First-principles data

- NbPt₂Al (space group P4/mmm): DFT-PBEsol B0 229 GPa
- AlB₄N₅ (space group I4̄m2): DFT-PBEsol B0 335 GPa
- Sc₃CoNi₂ (space group P4/mmm): DFT-PBEsol B0 121 GPa
- Co₃Ag₂Al (space group C2/m): PET-OMat-S (machine-learned potential) B0 130 GPa
- CsCl-type CsI (space group Pm-3m), at 2 GPa: DFT-PBEsol B0 23 GPa [observed: CsI (Pm-3m) at ambient pressure: bulk modulus = 12.6 GPa (295 K, average of room-temperature measurements in Landolt-Börnstein)]
- CaMg2P2 (space group P-3m1): DFT-PBEsol B0 60 GPa
- Sr2K2NiO2S2 (space group I4/mmm): MACE-MPA-0 (machine-learned potential) B0 30 GPa
- K4Na2PBi (space group P-6m2): HISS B0 16 GPa
- K₂CdPbO₄ (space group P2/m): SevenNet-l3i5 (machine-learned potential) B0 66 GPa
- CaYPd4Mg2 (space group P-6m2): MACE-MPA-0 (machine-learned potential) B0 60 GPa
- NbIrNiZn (space group I4̄m2): SevenNet-l3i5 (machine-learned potential) B0 197 GPa
- Pd₃AgCu₂ (space group P3̄m1): MACE-MPA-0 (machine-learned potential) B0 136 GPa
- TiAuZn2 (space group Fm-3m): DFT-PBEsol B0 140 GPa
- V₆NiPt (space group Pm3̄): DFT-HSE06 B0 236 GPa
- WMo2Cr (space group P4/mmm): PET-OMAD-S (machine-learned potential) B0 267 GPa
- Ge (space group Cmcm): PET-OMAD-S (machine-learned potential) B0 54 GPa [observed: Ge (diamond structure, Fd-3m): bulk modulus = 77 GPa (single crystal)]
- Ca2AuO2Br (space group R-3m): DFT-HSE06 B0 60 GPa
- W₂MoNi (space group P4/mmm): PET-OMat-S (machine-learned potential) B0 261 GPa
- Sr₂MgCu (space group P4mm): PET-OMAD-S (machine-learned potential) B0 23 GPa
- CsAgLi2Sn2S4 (space group Cm): DFT-PBEsol B0 10 GPa
- RbInSe (space group Cmcm): DFT-PBEsol B0 24 GPa
- Sc₂In₂GaN₅ (space group R3̄m): PET-OMAD-S (machine-learned potential) B0 191 GPa
- CuBSSe (space group I2₁2₁2₁): PET-OMat-S (machine-learned potential) B0 99 GPa
- Cs₄BeAs₂ (space group R3̄m): DFT-PBEsol B0 14 GPa